Q: What does r2SCAN+D3(BJ) give for monoclinic Nb1 S3 Te3 W2 (Cm, monoclinic)?
A: The formation enthalpy is -0.64 eV/atom.

Task: estimate the PET-OMAD-S (machine-learned potential) result for rhombohedral Bi1 Sb1 Te3 (R3m, rhombohedral).
Answer: cell volume per atom 31.2 Å^3/atom

Q: What does SCAN give for monoclinic Mg2 Pb2 S2 Se1 Te1 (Pm, monoclinic)?
A: The calculated smallest direct gap is 1.797 eV.

Task: estimate the vdW-DF2 result for triclinic C20H16Br2 (P-1, triclinic) (at 3 GPa) (remark: doubtful).
Answer: directional harmonic mean hole mass ⟨1/mh*⟩⁻¹ 2.650 m_e

Q: What does HSE12s give for monoclinic Au3 Co3 Sn2 (Pm, monoclinic) (-1% uniaxial strain along [010])?
A: The magnetic moment per atom is 0.00 Bohr magnetons per atom.

Q: What does G0W0+BSE give for tetragonal Nb1 O5 V1 (P4/nmm, tetragonal)?
A: The binding energy Eb of the lowest-energy direct exciton is 0.542 eV and the real part of the complex refractive index at 589 nm with excitonic effects is 2.394.

Q: What does r2SCAN give for monoclinic Br4 K1 Sb1 (C2/m, monoclinic) (remark: doubtful: it includes the strain energy of another functional's geometry)?
A: The formation enthalpy is -1.22 eV/atom.

Task: estimate the PBEsol result for monoclinic Na1 O8 P3 (C2/m, monoclinic).
Answer: optical extinction coefficient at a wavelength of 193 nm 0.156 and isotropically averaged refractive index n(λ → ∞) 1.651

Task: estimate the rVV10 result for monoclinic C6H5FN2S2 (P2_1/c, monoclinic) (remark: without LO-TO splitting).
Answer: maximum zone-center phonon frequency (no LO-TO splitting) 3145 cm^-1

Task: estimate the DD-r2SCANH result for CrFCl2 (Immm).
Answer: calculated Eg 4.27 eV

Task: estimate the HSE06 result for cubic ZrO2 (Fm-3m).
Answer: calculated smallest direct gap 5.423 eV
Experiment gives ZrO2 (monoclinic, P21/c) a smallest direct gap of 5.3 eV (electron energy loss spectroscopy).

Task: estimate the HSE06+D3 result for monoclinic Al1 Ga1 Te2 (Cm, monoclinic) (-3% biaxial strain in the (001) plane) (remark: doubtful).
Answer: electron band mass 0.28 m_e